1. Sc₅Al₃N₈ (Pmmm): r²SCAN ΔEf -1.77 eV per atom
2. GaBP₂ (P3m1): sX-LDA calculated smallest valence-to-conduction band gap at the same k-point 1.400 eV
3. MgPt2Ga (P4/mmm): PBEsol K0 172 GPa
4. KCuO (I4/mmm), -1.5% biaxial strain parallel to (001): HSE06 lowest zone-center optical phonon frequency (negative if imaginary) 60.32 cm^-1
5. Cu₇Ge (Fm3̄m): PBEsol density of states within about 0.2 eV of the Fermi energy 0.276 states/eV per atom
6. Zn₂GaAl₂ (I4/mmm): PBEsol density of states within about 0.2 eV of the Fermi energy 0.308 states/eV per atom, Drude plasma energy ħω_p averaged over directions 8.210 eV, intraband plasma energy for polarisation parallel to the basal plane 9.070 eV, c-axis Drude plasma frequency 6.137 eV, ρ × λ (directional average) 9.498 10⁻¹⁶ Ω m², ab-plane ρ × λ 7.959 10⁻¹⁶ Ω m²
7. NiSnF₆ (R3̄): HSE06 volume per atom 14.0 Å^3/atom; vs experiment: volume = 13.18 Å³/atom (diffraction)
8. BeGaAlSe₄ (I4̄), +0.8% biaxial strain parallel to (001): r²SCAN E_strain 0.727 meV atom⁻¹, mean in-plane stress (negative in compression) 0.639 GPa